Within PBEsol, rock-salt LaTe is found to have a mean atomic volume of 32.6 Å³ per atom. As measured, it has a volume of 33.32 Å³/atom (diffraction). Ca₂Ga₂Se₂S₃ (No. 164) was studied in r²SCAN, where its mean atomic volume equals 24.7 Å³ per atom. Within PBEsol, osbornite (TiN) is found to have a mean atomic volume of 9.3 Å³ per atom. Experiment gives TiN (Fm-3m) a volume of 9.49 Å³/atom (diffraction). Within r2SCAN+rVV10, Cd₂TeSe (No. 115) is found to have a mean atomic volume of 31.4 Å³ per atom. NiTeO₄ (No. 14) was studied in r2SCANh, where its mean atomic volume equals 10.8 Å³ per atom. Within r2SCAN+rVV10, Ba₆BiP₃ (No. 11) is found to have a mean atomic volume of 40.1 Å³ per atom. Sc₄PdPt₂ (No. 139) was studied in PBEsol, where its mean atomic volume equals 18.3 Å³ per atom. La₂TiO₅ (No. 62) was studied in r²SCAN, where its mean atomic volume equals 15.5 Å³ per atom. In the lab, it shows a volume of 15.46 Å³/atom (293 K, diffraction). Ti₆Ge₂C (No. 164) was studied in r²SCAN, where its mean atomic volume equals 15.4 Å³ per atom. Rh2Si (Pnma) was studied in r²SCAN, where its mean atomic volume equals 13.1 Å³ per atom. Within r²SCAN, Li₂AlF₅ (No. 63) is found to have a mean atomic volume of 10.7 Å³ per atom. Within r2SCAN+rVV10, CaC₄O₄ (No. 141) is found to have a mean atomic volume of 13.3 Å³ per atom. Sr2Hf7O16 (R-3) was studied in r²SCAN, where its mean atomic volume equals 12.5 Å³ per atom. CoGe2 (Cmce) was studied in r²SCAN, where its mean atomic volume equals 14.1 Å³ per atom. Within r²SCAN, SrCu₂S₂ (No. 141) is found to have a mean atomic volume of 22.1 Å³ per atom. Within r2SCAN+rVV10, Ge5Te4Se (I4/mmm) is found to have a mean atomic volume of 25.4 Å³ per atom.